{"formula": "MgMnTe2", "sg": "P-4m2", "case": "indium dopant on a magnesium site (InMg), 1 of 8 replaced", "xc": "MACE-MPA-0 (machine-learned potential)", "substitution energy [eV]": 1.23}
{"formula": "(11-20)-oriented Sn2SiGe3 surface", "sg": "P3m1", "case": "slab thickness 6.4 Å, H-passivated", "xc": "PET-OMAD-S (machine-learned potential)", "γ (relative to bulk and molecular H2) [J/m²]": 0.290}
{"formula": "CuAu-ordered In0.5Ga0.5Sb", "case": "neutral vacant gallium site (VGa), 32-atom supercell", "xc": "DFT (PBE)", "mean outward relaxation of the nearest neighbours around the defect [Å]": -0.307, "maximum change in position of a host atom [Å]": 0.326}
{"formula": "CrAu4", "sg": "I4/m", "xc": "DFT (PBE)", "average DOS within approximately ±0.2 eV of the Fermi level [states/eV per atom]": 0.495, "spin polarization near the Fermi level [%]": 27.04, "max. atomic spin moment ms [μ_B]": 3.348, "experimental value": "ordered moment = 3.2 μB (Au4X structure, for Cr, literature magnetic measurement)"}
{"formula": "ordered Al0.75In0.25N", "sg": "P-43m", "case": "neutral vacant nitrogen site (VN), 32-atom supercell, elemental reference states", "xc": "DFT (r2SCAN)", "E_form [eV]": 4.79}
{"formula": "ordered Sn0.1875Si0.1875Ge0.625", "sg": "Imm2", "case": "manganese dopant on a tin site (MnSn) (next to 2 Ge and 2 Si), 1 of 6 replaced", "xc": "DFT (PBE)", "a [Å]": 8.311, "b [Å]": 8.275, "unit-cell edge length c [Å]": 11.63, "mean dopant-site bond length (CN = 4) [Å]": 2.476, "atomic volume change ΔΩ/Ω0 [%]": -1.576}
{"formula": "(11-20)-oriented HfMoC surface", "sg": "P3m1", "case": "7.8 Å thick", "xc": "MACE-MPA-0 (machine-learned potential)", "surface formation energy [J/m²]": 2.50}
{"formula": "LiGaCl4", "sg": "C2/m", "xc": "PBE+D3(BJ)", "E_f [eV per atom]": -1.44}
{"formula": "Hf3ZrTi2N6", "sg": "Pm", "xc": "DFT (LDA)", "remark": "doubtful: it includes the strain energy of another functional's geometry", "mixing enthalpy with respect to P2/m HfTiN2 and P2/m HfZrN2 [meV/atom]": 10.37}
{"formula": "ordered TaGa0.5Al0.5", "sg": "Pmmm", "xc": "DFT (r2SCAN)", "average DOS within approximately ±0.2 eV of the Fermi level [states/eV per atom]": 0.347, "average electron speed at the Fermi level [10⁵ m/s]": 6.268}
{"formula": "ordered AlSb0.25As0.75", "sg": "P-43m", "xc": "DFT (LDA)", "E_f [eV per atom]": -0.40}
{"formula": "(001)-oriented GeTe surface", "sg": "Pnma", "case": "8.5 Å thick", "xc": "DFT (PBE)", "surface formation energy [J/m²]": 0.15}
{"formula": "TiAl3", "sg": "C2/m", "case": "tantalum dopant on a titanium site (TaTi), 1 of 8 replaced", "xc": "DFT (PBE)", "a [Å]": 5.510, "b [Å]": 5.510, "unit-cell edge length c [Å]": 8.793, "mean dopant-site bond length (CN = 12) [Å]": 2.835, "atomic volume change ΔΩ/Ω0 [%]": 0.087}
{"formula": "MoAs", "sg": "P63/mmc", "xc": "DFT (LDA)", "calculated band gap [eV]": 0.00}
{"formula": "NaLiTa2O6", "sg": "R3", "case": "neutral antisite lithium on the sodium sublattice (LiNa), 40-atom supercell, elemental reference states", "xc": "AM05", "remark": "doubtful: it includes the strain energy of another functional's geometry", "E_form [eV]": -0.17}
{"formula": "Ga3AlSb4", "sg": "R3m", "case": "neutral Sb vacancy (site 4 of 4), 32-atom cell", "xc": "DFT (LDA)", "mean outward relaxation of the nearest neighbours around the defect [Å]": -0.417}
{"formula": "oP10-FeB4", "xc": "DFT (r2SCAN)", "remark": "doubtful: it includes the strain energy of another functional's geometry", "E_f [eV per atom]": -0.09}
{"formula": "(11-20)-oriented wurtzite ZnS surface", "sg": "P63mc", "case": "7.7 Å thick", "xc": "vdW-DF2", "surface formation energy [J/m²]": 0.49}
{"formula": "In6As5Sb", "sg": "Pm", "case": "silicon dopant on an arsenic site (SiAs) (site 4 of 5), 1 of 10 replaced", "xc": "DFT (r2SCAN)", "a [Å]": 7.556, "b [Å]": 4.355, "unit-cell edge length c [Å]": 10.74, "mean dopant-site bond length (CN = 4) [Å]": 2.577, "atomic volume change ΔΩ/Ω0 [%]": -0.508}
{"formula": "(010)-oriented ordered PdSi0.5Ge0.5 surface", "sg": "Pmc21", "case": "18.5 Å thick", "xc": "DFT (PBE)", "work function φ [eV]": 4.29}
{"formula": "CoNi2Si6", "sg": "Fmmm", "xc": "DFT (PBEsol)", "volume per atom [Å³ per atom]": 12.7}
{"formula": "In4TeSe2S", "sg": "Pm", "case": "free-standing 2D crystal, 2L", "xc": "PBE+D3(BJ)", "remark": "doubtful", "electron affinity [eV]": 4.63}
{"formula": "(010)-oriented TiIrSi surface", "sg": "Pnma", "case": "3.8 Å thick", "xc": "DFT (PBEsol)", "average DOS within approximately ±0.2 eV of the Fermi level [states/eV per atom]": 0.908}
{"formula": "ZnNi3O4", "sg": "R-3m", "case": "neutral vacant zinc site (VZn), 32-atom supercell", "xc": "DFT (r2SCAN)", "remark": "doubtful: the moment doesn't fit the electron count, so bands are partly filled on this k-mesh", "calculated largest spacing between adjacent energy levels near the Fermi level [eV]": 1.727, "calculated HOMO-LUMO energy gap ΔEHL [eV]": 0.000}